Simulation summary

Formula; Space group; observed; Functional; Result
rhombohedral HfMoWC2; R3m; -; MACE-MPA-0 (machine-learned potential); "shear modulus (Hill average) 100.3 GPa; Young's modulus (Hill average) 267.5 GPa; elastic constant C11 430.9 GPa; elastic constant C12 179.4 GPa; elastic constant C13 189.7 GPa; elastic constant C33 438.8 GPa"
ZrHg3; Pm-3m; volume 20.79 Å³/atom (diffraction); PET-OMAD-S (machine-learned potential); volume 20.7 Å³/atom
Sc3Pt2Au; P-3m1; -; PBEsol; "longitudinal speed of sound in a polycrystal 4.158 km/s; transverse speed of sound in a polycrystal 1.919 km/s; elastic Debye temperature 246.2 K"
B2 MgAg; Pm-3m; C44 47.5 GPa (at 300 K, by ultrasonic pulse-echo, on a single crystal); PBE; "elastic constant C44 48.88 GPa; Poisson's ratio (Hill average) 0.305; longitudinal speed of sound in a polycrystal 4.158 km/s; transverse speed of sound in a polycrystal 2.202 km/s; elastic Debye temperature 276.9 K"